## A15 V3Si
GGA-PBEsol results
near-Fermi-level density of states (DOS, window half-width ≈ 0.2 eV): 1.489 states/eV per atom
C11: 247.2 GPa
C12: 189.6 GPa
C44: 54.07 GPa
experiment: C11 287.3 GPa (A15, single crystal, 298 K), C12 120.9 GPa (A15, single crystal, 298 K), C44 81 GPa (A15)

## AlBNP (space group #156), -1.5% strain applied along the [1-100] axis
GGA-PBE results
E(ε) − E(0): 2.851 meV/atom
applied uniaxial stress (σ > 0 for tension): -5.149 GPa

## Au (space group #225)
GGA-PBE results
V/N: 18.2 A^3/atom
experiment: volume 16.96 Å³/atom (diffraction)

## brucite MgH2O2 (space group P-3m1), -1% uniaxial strain along [11-20]
PBE+rVV10L results
computed smallest direct gap: 4.295 eV